{"formula": "Mo3 N4 Zr1", "sg": "#164", "case": "at a pressure of 3 GPa", "xc": "DFT-r2SCAN", "density of states within about 0.2 eV of the Fermi level [states/eV per atom]": 0.367}
{"formula": "Cl1 Na1", "case": "constrained to the AgCl lattice", "xc": "DFT-HSE06", "calculated band gap [eV]": 6.66, "experiment": "unstrained Cl1 Na1 (Fm-3m): optical gap 7.9 eV (lowest absorption peak)"}